DFT results

r2SCAN run on lithium iron boride LiFe2B2 [I4/mmm], at the lattice parameters of MgFe2B2 finished: calculated energy gap = 0.0 eV
PBEsol+DMFT run on Co-Ni-Al compound Co2NiAl5 [R-3m], at p = 4.5 GPa finished: maximum PM-phase persistent d-shell moment = 0.584 Bohr magnetons, maximum instantaneous local moment of a d shell = 1.504 Bohr magnetons, mass enhancement factor = 1.929
r2SCAN run on hafnium titanium rhodium silicide Hf3TiRh4Si4 [Pm] finished: atomic volume = 15 Å^3/atom
MACE-MPA-0 (machine-learned potential) run on LiTi2PbO6 [C2/c] (remark: without LO-TO splitting) finished: highest Γ-point phonon frequency = 764 cm⁻¹
HSEsol run on Xe (xenon) [P63/mmc], at p = 4.5 GPa finished: calculated lowest direct bandgap = 7.489 eV, hole effective mass (harmonic mean over directions) = 0.855 mₑ [measured: Xe (Fm-3m) at ambient pressure: band gap 9.28 eV (experimental value quoted from Haensel et al.)]
HISS run on yttrium scandium gallium selenide Y3ScGa2Se6 [Cm] finished: density of states within about 0.4 eV of the Fermi energy = 0.387 states/eV per atom
r²SCAN+D3(BJ) run on C4H8I4Sn [P-421c], at p = 6 GPa finished: lowest Γ-point phonon frequency excluding acoustic modes (imaginary reported as negative) = -33.57 cm⁻¹
r2SCAN run on ScNbO4 (scandium niobate) [I41/amd] finished: calculated energy gap = 4.0 eV [measured: ScNbO4 (monoclinic wolframite-type, P2/c): band gap 4.8 eV (powder, UV-vis diffuse reflectance)]
r2SCAN run on gold tin arsenide AuSnAs [C2] finished: atomic volume = 25 Å^3/atom
TM run on Ti2NbCrC3 [Cm], on the lattice of Ti2TaNbC3 finished: density of states within about 0.2 eV of the Fermi energy = 0.381 states/eV per atom, spin polarisation in the vicinity of the Fermi level = 2.45 %, largest local spin magnetic moment μ_spin = 1.485 Bohr magnetons
PBEsol run on CoGeF4 [C2/c] finished: largest local spin magnetic moment μ_spin = 2.584 Bohr magnetons
PBEsol+DMFT run on Y-V-Ru compound YV2Ru3 [P4/mmm], at the lattice parameters of YNb2Ru3 finished: maximum PM-phase persistent d-shell moment = 0.231 Bohr magnetons, maximum instantaneous local moment of a d shell = 1.838 Bohr magnetons, mass enhancement factor = 1.208
MS-B86bl run on PdAl2 [Fm-3m], at 4 GPa finished: calculated energy gap = 0.0 eV
r2SCAN run on L12-ordered Fe3Pt, +4.5% uniaxial strain parallel to [110] (remark: doubtful: the cells may differ in a second way, such as a distortion that only some of them made, so their differences needn't come from the stated change) finished: density of states within about 0.2 eV of the Fermi energy = 0.601 states/eV per atom
MACE-MPA-0 (machine-learned potential) run on PbHfSiO5 [C2/c] finished: E_form = -2.9 eV per atom
PET-OMat-S (machine-learned potential) run on iridium molybdenum oxide IrMoO5 [Amm2], at p = 2 GPa finished: atomic volume = 13 Å^3/atom
PBEsol+U run on CuWO3F2 [P21/m], at p = 16 GPa finished: largest local spin magnetic moment μ_spin = 0.751 Bohr magnetons
r2SCAN run on Mg5Y [Cmmm] finished: cell length a = 4.547 Å, b-axis lattice constant = 13.39 Å, lattice parameter c = 4.794 Å, theoretical density = 2.394 g cm⁻³, mean nearest-neighbour distance = 3.141 Å, d_min(Mg–any atom) = 3.016 Å
LDA run on chromium zirconium sulfide Cr2ZrS4 [C2/m], spin-polarized, FM (remark: doubtful: it includes the strain energy of another functional's geometry) finished: E_form = -1.1 eV per atom
PBEsol run on Ti-Co compound Ti3Co5 [P4/mmm] finished: density of states within about 0.2 eV of the Fermi energy = 1.086 states/eV per atom, spin polarisation in the vicinity of the Fermi level = -42.52 %, Voigt–Reuss–Hill shear modulus = 70.36 GPa, aggregate Young's modulus Y (VRH) = 187.6 GPa, single-crystal elastic constant C11 = 253.5 GPa, single-crystal elastic constant C12 = 177.6 GPa
PET-OMat-S (machine-learned potential) run on magnesium rhodium sulfide MgRh2S4 [Fd-3m] finished: lowest Γ-point phonon frequency excluding acoustic modes (imaginary reported as negative) = 123.7 cm⁻¹
PET-MAD-S 1.6 (machine-learned potential) run on barium copper phosphide Ba2CuP2 [Cmc21] finished: Voigt–Reuss–Hill shear modulus = 23.31 GPa, aggregate Young's modulus Y (VRH) = 59.40 GPa, Poisson's ratio (Voigt–Reuss–Hill average) = 0.274, isotropic aggregate V_P = 4.051 km/s, speed of sound (shear waves, polycrystal) = 2.260 km/s, θ_D from the mean sound velocity = 243.5 K
SevenNet-0 (machine-learned potential) run on Fe-Co-Pt-Ru compound Fe6CoPt2Ru [P4mm] finished: single-crystal elastic constant C44 = 89.18 GPa, Poisson's ratio (Voigt–Reuss–Hill average) = 0.369, isotropic aggregate V_P = 4.678 km/s, speed of sound (shear waves, polycrystal) = 2.134 km/s, θ_D from the mean sound velocity = 306.0 K
HSE06 run on Fe3GeTe2 (FGT) [P63/mmc] finished: net magnetic moment μ = 1.3 Bohr magnetons per atom [measured: saturation moment per atom 0.7391 μB (2 K, vibrating-sample magnetometry)]